Within r2SCAN, PtSiS (#29) is found to have a longest distance from S to its first shell of neighbours of 2.508 Å.
Within PBEsol, Ge5SSe3Te (R3m) is found to have a lowest optical phonon at the zone centre (negative if imaginary) of 44.48 cm⁻¹, a mean lattice thermal conductivity at 300 K of 1.506 W/(m K), a lattice thermal conductivity across the c axis at 300 K of 1.741 W/(m K), a lattice thermal conductivity along the c axis at 300 K of 1.036 W/(m K) and a mean lattice thermal conductivity at 300 K with a single isotope of each element of 1.518 W/(m K).
magnetite (iron(II,III) oxide) (uniaxially strained by -3% along [001]) was studied in r2SCAN+rVV10, where its volume equals 11 Å³ per atom. Experimentally, unstrained Fe3O4 (Fd-3m) has a volume of 10.57 Å³/atom (diffraction).
Within PBEsol, Nb2Zn (P4/nmm) is found to have a volume of 17 Å³ per atom.